DFT results

Task: estimate the PBE+D3(BJ) result for Sn3S2Se4 (P3m1) (-0.75% uniaxial strain along [1-100]).
Answer: calculated minimum direct band gap 0.874 eV

Q: What does SevenNet-0 (machine-learned potential) give for orthorhombic Al2CsGe2La (Pmm2) ((001) biaxial strain, ε∥ = +2.4%, ε⊥ = 0)?
A: The strain energy is 8.003 meV atom⁻¹ and the half-trace of the in-plane stress tensor (compression negative) is 1.823 GPa.

Task: estimate the DFT-PBE result for trigonal Sn7Zr10 (P-31m).
Answer: calculated band-gap energy 0.0 eV

Task: estimate the PET-OMAD-S+D3(BJ) (machine-learned potential) result for trigonal Ga3InSe3Te (P3m1) (remark: without LO-TO splitting).
Answer: highest Γ-point phonon frequency 295 1/cm

As measured, unstrained BN (hexagonal, P63/mmc) has a band gap of 6.4 eV (approximate).
Q: What does DFT (LDA) give for wurtzite BN (uniaxial strain ∥ [1-100]: +2.4%)?
A: The calculated band-gap energy is 5.0 eV.

Task: estimate the DFT-PBEsol result for cubic NiPt2 (Fm-3m).
Answer: magnetic moment per atom 0.5 μB/atom

Q: What does DFT-PBEsol give for Ge3SiO8 (P2/m) (at 10 GPa)?
A: The cell volume per atom is 9 Å3/atom.

Q: What does revTPSS give for tetragonal Al2O6SrZr (P4/mmm)?
A: The cell volume per atom is 10 Å3/atom.

Q: What does DFT-PBE give for monoclinic HfN7Ti6 (C2/m) (uniaxial strain ∥ [001]: -1.6%)?
A: The mean density of states in a window of roughly ±0.4 eV centred on EF is 0.409 states/eV per atom, the strain energy is 3.266 meV atom⁻¹ and the tension-positive uniaxial stress is -6.298 GPa.

Q: What does MS2 give for RuB2 (Pmmn)?
A: The mean density of states in a window of roughly ±0.4 eV centred on EF is 0.218 states/eV per atom.

In the lab, ClF4K (I4/mcm) shows a = 6.037, c = 10.757 Å (single crystal, 100 K, single-crystal X-ray diffraction).
Task: estimate the DFT-r2SCAN result for tetragonal ClF4K (I4/mcm).
Answer: D_calc 2.531 g/cm^3, average distance from each atom to its closest neighbor 1.963 Å, a-axis lattice constant 6.061 Å and average distance from the Cl site to its 4 nearest neighbors 1.815 Å

Q: What does PET-MAD-S 1.6 (machine-learned potential) give for trigonal ordered In0.375Al0.625Sb (P3m1)?
A: The ΔHf is -0.2 eV per atom.

Task: estimate the DFT-PBE result for monoclinic HfLi2O6W (C2) (uniaxial strain ∥ [001]: +1.6%) (remark: doubtful).
Answer: direction-averaged hole mass mh (harmonic mean) 2.432 mₑ

Q: What does DFT-r2SCAN give for orthorhombic Ge3Si11 (Imm2)?
A: The direction-averaged hole mass mh (harmonic mean) is 0.198 mₑ.

Experiment gives OSn (P4/nmm) a volume of 17.48 Å³/atom (diffraction).
Task: estimate the rVV10 result for orthorhombic OSn (Pmn21).
Answer: cell volume per atom 20 Å3/atom

Task: estimate the DFT-r2SCAN result for tetragonal HfN2V (P4/mmm) (remark: not the ground state; doubtful).
Answer: magnetic moment per atom 0.5 μB/atom

Task: estimate the LAK result for HfCrN2 (P-6m2) (remark: doubtful).
Answer: mean carrier speed at the Fermi energy 2.658 10⁵ m/s

Q: What does DFT-PBEsol give for Pb2SnTiO6 (P21/c) (-1.5% biaxial strain in the (001) plane)?
A: The cell volume per atom is 12 Å3/atom.

Q: What does DFT-PBEsol give for AlGaN2 (R-3m) (on the lattice of ScGaN2) (remark: without LO-TO splitting)?
A: The highest Γ-point phonon frequency is 554 1/cm.

Q: What does DFT (LDA) give for MgSnO2I2 (Pmm2) (on the lattice of MgGeO2I2)?
A: The mean density of states in a window of roughly ±0.2 eV centred on EF is 0.266 states/eV per atom.

Task: estimate the DFT-PBEsol result for a freestanding sheet of ordered SnS1.5Se0.5 (using the Mo2S3Se cell parameters).
Answer: mean density of states in a window of roughly ±0.2 eV centred on EF 0.259 states/eV per atom

Q: What does DFT-PBEsol give for SrFe2TiO6 (R32) (on the lattice of SrAl2TiO6)?
A: The magnetic moment per atom is 0.6 μB/atom.

Q: What does MACE-MPA-0 (machine-learned potential) give for orthorhombic Al2LaO6Ti (Imm2)?
A: The cell volume per atom is 10 Å3/atom.

Q: What does DFT-PBE give for orthorhombic FeGaGe (Fddd)?
A: The maximum site-projected spin moment is 1.310 μ_B.

Q: What does DFT-PBEsol give for CsCl-type CaPd (Pm-3m)?
A: The bulk modulus B0 is 63 GPa.

Task: estimate the HSE06@PBE result for orthorhombic AlBN2 (Pmmn).
Answer: calculated band-gap energy 4.7 eV

Q: What does WC give for cubic Ga6La (Pm-3m) (remark: doubtful: differences from other cells or methods may come from unequal k-meshes, smearings or other settings)?
A: The mean density of states in a window of roughly ±0.2 eV centred on EF is 0.848 states/eV per atom.

Task: estimate the DFT-r2SCAN result for tetragonal BaO6PbSn2 (P4/mmm) (uniaxial strain ∥ [001]: +0.5%).
Answer: cell volume per atom 14 Å3/atom

Task: estimate the DFT-PBEsol result for tetragonal FeNi6Pd (P4/mmm) ((001) biaxial strain, ε = +3%).
Answer: calculated band-gap energy 0.0 eV

Q: What does DFT-PBE give for hexagonal Cu3Sn (P-6m2) (using the Au3Sn cell parameters)?
A: The mean density of states in a window of roughly ±0.2 eV centred on EF is 0.368 states/eV per atom and the mean carrier speed at the Fermi energy is 9.632 10⁵ m/s.

Q: What does DFT (LDA) give for rhombohedral AlCo4Fe2In (R-3m) ((0001) biaxial strain, ε = +2.4%)?
A: The maximum site-projected spin moment is 2.892 μ_B.

Q: What does DFT-PBEsol give for monoclinic HTaV (Cm) ((001) biaxial strain, ε∥ = +1.5%, ε⊥ = 0)?
A: The mean density of states in a window of roughly ±0.2 eV centred on EF is 0.640 states/eV per atom, the mean carrier speed at the Fermi energy is 4.364 10⁵ m/s, the strain energy is 6.330 meV atom⁻¹ and the half-trace of the in-plane stress tensor (compression negative) is 6.403 GPa.